DFT results

| Formula | Symmetry | System | Functional | Remark | Result | observed |
|---|---|---|---|---|---|---|
| InAlS2 | - | sheet | PBE+D3 | doubtful | ionization energy 6.73 eV | - |
| C<sub>3</sub>NbV<sub>2</sub> | No. 164 | - | WC | - | density of states within about 0.4 eV of the Fermi level 0.525 states/eV per atom | - |
| In<sub>5</sub>P<sub>3</sub>Sb<sub>2</sub> | No. 119 | (100) surface plane, 6.5 Å film | DFT-PBEsol | - | ionization energy 4.67 eV | - |
| Bi<sub>2</sub>LiNaO<sub>6</sub> | No. 155 | - | AM05 | doubtful: the cell and its end members may not have kept one structure | energy of mixing from LiBiO3 and NaBiO3 in the R-3c structure 19.56 meV/atom | - |
| brookite O<sub>2</sub>Ti | No. 61 | (010) surface plane, 9.2 Å film | PET-OMAD-S (machine-learned potential) | - | surface energy 0.98 J/m² | O2Ti (brookite, Pbca): mean surface energy 1 J/m² (calorimetry) |
| Ni3Sn4 | C2/m | - | DFT-PBE | doubtful: it includes the strain energy of another functional's geometry | formation energy -0.10 eV per atom | formation enthalpy -168 kJ/mol (solution calorimetry in liquid tin) |
| rutile GeO<sub>2</sub> | - | (100) surface plane, 6.6 Å film | DFT-PBEsol | - | ionization energy 8.48 eV | - |
| Ge<sub>2</sub>NiRu | No. 123 | - | PET-OMat-S (machine-learned potential) | - | lowest optical phonon at the zone centre (negative if imaginary) 99.62 cm⁻¹ | - |
| Ag<sub>4</sub>In<sub>5</sub>Sn<sub>3</sub> | No. 8 | - | PET-MAD-S 1.6 (machine-learned potential) | - | shear modulus (Hill average) 15.68 GPa; Young's modulus (Hill average) 43.10 GPa; highest zone-centre vibration of the computed cell 167.2 cm⁻¹; Poisson's ratio (Hill average) 0.375; longitudinal speed of sound in a polycrystal 3.082 km/s; transverse speed of sound in a polycrystal 1.380 km/s | - |
| orthorhombic BCr | - | - | AM05 | - | density of states within about 0.4 eV of the Fermi level 0.703 states/eV per atom | - |
| Fe | No. 63 | - | DFT-PBEsol | doubtful | theoretical band gap 0.00 eV | Fe (phase not stated): band gap 0 eV (a metal, no gap) |
| B2 MnNi | - | (110) surface plane, 10.1 Å film | DFT-PBEsol | - | density of states within about 0.2 eV of the Fermi level 0.617 states/eV per atom; spin polarisation near the Fermi level -27.02 %; largest spin moment on one atom 3.671 μB | - |